Computed values

Task: estimate the HSE06 result for La2ScAlO6 [R-3].
Answer: calculated smallest direct gap 6.192 eV

Task: estimate the PBE result for orthorhombic Hf1 O6 Pb2 Ti1 [Amm2, orthorhombic] (remark: without LO-TO splitting).
Answer: highest optical phonon frequency at Γ 772 cm-1

Q: What does WC give for cubic cadmium gallium sulfide [Fd-3m, cubic] ([001] axis strained uniaxially by +2.4%)?
A: The calculated VBM–CBM gap is 1.2 eV.
Experiment gives unstrained CdGa2S4 (I-4) a band gap of 3.44 eV (298 K, direct; nature of gap disputed, absorption).

Task: estimate the PBE+D3 result for CsAu [Pm-3m].
Answer: calculated smallest direct gap 1.497 eV

Task: estimate the PET-MAD-S 1.6 (machine-learned potential) result for monoclinic S1 Se8 Te1 Zn10 [Cm, monoclinic].
Answer: volume 23 A^3/atom

Task: estimate the PBE result for monoclinic Al1 As2 Ga4 In1 P4 [Cm, monoclinic] (under biaxial strain of -2% in the (100) plane).
Answer: calculated VBM–CBM gap 1.3 eV

Task: estimate the PBEsol result for hexagonal Ca1 Li1 P1 [P-62m, hexagonal] (under biaxial strain of +1% in the (0001) plane) (remark: doubtful).
Answer: average ε∞ 8.469 and static refractive index n(0) averaged over directions 2.910

Task: estimate the PBEsol result for hexagonal P1 Sb1 Sc1 Ta1 [P-6m2, hexagonal] ([0001] axis strained uniaxially by +1.2%).
Answer: average Poisson strain -0.479 %

Task: estimate the PBE result for monoclinic Hf1 N2 Ti2 Zr1 [P2_1, monoclinic] (under biaxial strain of -1.2% in the (010) plane).
Answer: maximum first-shell bond length around hafnium 2.227 Å and out-of-plane strain normal to (010) 1.594 %

Q: What does LDA give for tetragonal Mg3 O4 Zn1 [P4/mmm, tetragonal] ([001] axis strained uniaxially by -3%)?
A: The a-axis lattice constant is 2.983 Å, the lattice parameter c is 8.100 Å, the mass density is 4.662 g/cm^3, the mean nearest-neighbour (NN) spacing is 2.018 Å, the distance from magnesium to the closest atom in its first coordination shell is 2.008 Å and the maximum first-shell bond length around magnesium is 2.109 Å.

Task: estimate the PBEsol result for Cr4NbN5 [Immm] (on the lattice of Ti4NbN5).
Answer: mean nearest-neighbour (NN) spacing 2.070 Å and mean bond length between the Cr site and its 6 nearest neighbours 2.110 Å

Q: What does GLLB-SC give for hexagonal GST147 (under biaxial strain of -2.4% in the (0001) plane)?
A: The calculated smallest direct gap is 0.510 eV.

Q: What does PBEsol give for rhombohedral Mg1 O5 Zn4 [R-3m, rhombohedral] (under biaxial strain of -0.5% in the (0001) plane)?
A: The calculated smallest direct gap is 1.340 eV.
In the lab, Zn0.8Mg0.2O (alloy, Fm-3m) shows a smallest direct gap of 4.73 eV (film, abstract says band gap).

Task: estimate the PBEsol result for AgO [P42/mmc] (+1.6% biaxial strain in the (001) plane).
Answer: out-of-plane strain normal to (001) -1.630 %

Q: What does r²SCAN give for tetragonal Mg1 O2 Sn1 [P4mm, tetragonal] (remark: doubtful: it includes the strain energy of another functional's geometry)?
A: The formation energy is -1.9 eV per atom.

Q: What does PBEsol give for orthorhombic Al1 Ga1 N1 P1 [Pmm2, orthorhombic] (under biaxial strain of -2% in the (001) plane)?
A: The maximum first-shell bond length around gallium is 2.262 Å and the out-of-plane strain normal to (001) is 2.267 %.